DFT results

Al₄Te₃S₃ (space group Cm) | r2SCAN+rVV10 | cell volume per atom: 27.5 Å3/atom
AgI (silver iodide) (space group Fm3̄m) | r2SCAN+rVV10 | cell volume per atom: 28.0 Å3/atom [experiment: AgI (P6mm): volume = 34.45 Å³/atom (diffraction)]